Crystal & Symmetry & System & measured & Functional & Remark & Electron affinity [eV] \\
\hline
(111)-oriented C surface & Fd$\bar{3}$m & H-terminated 18.6 Å slab & - & LDA & - & 1.0 \\
(100)-oriented ordered In$_{0.5}$Ga$_{0.5}$S$_{0.5}$Te$_{0.5}$ surface & Pmn2$_1$ & thickness t = 8.2 Å & - & LDA & - & 5.1 \\
GeBiSbTe₄ & No. 160 & nanosheet, 1 ML & - & HSE06@PBE & doubtful & 4.2 \\
(11$\bar{2}$0)-oriented Cd$_2$PCl surface & P3m1 & thickness t = 8.6 Å & - & PBE+D3(BJ) & - & 4.4 \\
HfZrTiS₆ & No. 146 & nanosheet, 2 monolayers & - & r2SCAN+D3(BJ) & - & 5.5 \\
ordered InSe$_{0.5}$S$_{0.5}$ & Cm & isolated sheet, 2L & - & PBE+D3(BJ) & doubtful & 4.8 \\
(010)-oriented CuAuCs$_2$O$_2$ surface & C2/m & thickness t = 11.6 Å & - & r2SCAN & - & 1.2 \\
GaAlPSb & R3m & (11-20) surface, 6.1 Å film & - & PBE & - & 4.9 \\
PtSnSe$_4$ & - & isolated sheet & - & LDA & - & 4.9 \\
(010)-oriented ordered Sc$_{0.5}$In$_{0.5}$N surface & C2/m & thickness t = 6.5 Å & - & PBE & - & 4.0 \\
(11$\bar{2}$0)-oriented Cd$_3$Se$_2$Te surface & P3m1 & thickness t = 4.5 Å & - & LDA & - & 3.9 \\
In$_3$Se$_2$S & Cm & isolated sheet, 2L & - & HSE06@PBE & - & 4.4 \\
(110)-oriented zinc-blende AlP surface & F$\bar{4}$3m & thickness t = 5.8 Å & - & PBEsol+D3(BJ) & - & 5.5 \\
(110)-oriented chalcopyrite InAgS$_2$ surface & I$\bar{4}$2d & thickness t = 8.4 Å & - & LDA & - & 4.8 \\
(110)-oriented TaAgS$_3$ surface & Cmcm & thickness t = 9.7 Å & - & r2SCAN & - & 5.1 \\
ordered MoTe$_{1.5}$S$_{0.5}$ & Cm & isolated sheet, 2L & - & LDA & doubtful & 4.8 \\
(100)-oriented ordered Ba$_{0.5}$Sr$_{0.5}$Hf$_{0.5}$Zr$_{0.5}$O$_3$ surface & I$\bar{4}$ & thickness t = 8.8 Å & - & PBE & - & 2.2 \\
KCrS2 & R-3m & (11-20) surface, 7.2 Å film & - & r2SCAN & - & 3.2 \\
Sc2InN3 & - & (001) film, about 10 Å thick ({110} on the underlying cubic axes) & - & PW91 & - & 3.1 \\
(0001)-oriented ilmenite SnZnO$_3$ surface & - & thickness t = 9.5 Å & - & WC & - & 4.8 \\
monoclinic InSe & C2/m & isolated sheet, 2L & InSe (layered, R3m): electron affinity = 4.45 eV (few layers) & HSE06@PBE & - & 3.7 \\
α-Sn & Fd-3m & (001) surface, 9.8 Å film, hydrogen-capped & - & PBEsol & - & 4.2 \\
Pb3Cd2SeTe4 & R-3m & (11-20) surface, 4.4 Å film & - & PBEsol & - & 3.9 \\
(110)-oriented chalcopyrite AlAgSe$_2$ surface & I$\bar{4}$2d & thickness t = 6.4 Å & - & r2SCAN & - & 4.2 \\
(100)-oriented t-ZrO$_2$ surface & - & thickness t = 7.2 Å & ZrO2 (phase not stated): electron affinity = 2.5 eV & LDA & - & 2.8 \\
BiNaS$_2$ & - & (11$\bar{2}$0)-oriented film, parent-cubic {110} orientation, thickness of about 8 Å, with replacement of the outermost bismuth by yttrium & - & LAK & - & 2.2 \\
(110)-oriented SnPbO$_2$ surface & Imma & thickness t = 3.9 Å & - & PBE & - & 3.4 \\
K5Ca2Bi3 & I4/mmm & (100) surface, 11.3 Å film & - & PBE & - & 2.6 \\
1T-HfS2 & P-3m1 & sheet, 1 layer & - & PBE & - & 5.2 \\
(11$\bar{2}$0)-oriented Zn$_2$MgS$_3$ surface & P3m1 & thickness t = 7.7 Å & - & HSE06 & - & 3.0 \\
(10$\bar{1}$0)-oriented ordered Mg$_{0.5}$Zn$_{0.5}$O surface & R$\bar{3}$m & thickness t = 3.5 Å & - & PBE0@PBE & - & 3.3 \\
(001)-oriented rock-salt AgCl surface & Fm$\bar{3}$m & thickness t = 11.2 Å & AgCl (Fm-3m): electron affinity = 3 eV & PBE & - & 4.5 \\